MoC [P6₃/mmc]
functional: MACE-MPA-0 (machine-learned potential)
remark: doubtful: it relaxed to a cell whose proportions differ from the given one's by over 8%
atomic volume: 10.2 Å3/atom

CoNiSi2 [P21], +2% uniaxial strain along [001], other dimensions held
functional: PBE
mean density of states in a window of roughly ±0.2 eV centred on EF: 0.422 states/eV per atom
strain-induced change in total energy: 3.798 meV/atom
uniaxial normal stress (compression negative): 5.535 GPa

tetragonal HfO₂, [001]–[100] shear strain: +1.5%
functional: HSE06@PBE
computed Eg (direct): 6.594 eV
measured: unstrained HfO2 (monoclinic, P21/c): smallest direct gap 5.61 eV (powder, 300 K, diffuse reflectance)

Sc₃BN₄ [R3̄m]
functional: PBE
atomic volume: 10.0 Å3/atom

CeRu₂Si₂ [I4/mmm]
functional: SCAN
mean density of states in a window of roughly ±0.2 eV centred on EF: 0.798 states/eV per atom
spin polarization near the Fermi level: 37.90 %
largest on-site spin moment: 0.723 Bohr magnetons

Sc2GeSb2Te7 [P-3m1]
functional: HSEsol
computed energy gap: 0.54 eV

Ga₆P₅As [P4̄m2], uniaxially strained by -0.5% along [100]
functional: HSE06@PBE
computed energy gap: 2.05 eV

MoVS₂Te₂ [P3m1], uniaxially strained by +1.5% along [11̄00]
functional: r²SCAN+D3(BJ)
mean density of states in a window of roughly ±0.2 eV centred on EF: 0.153 states/eV per atom
spin polarization near the Fermi level: -2.85 %
largest on-site spin moment: 0.899 Bohr magnetons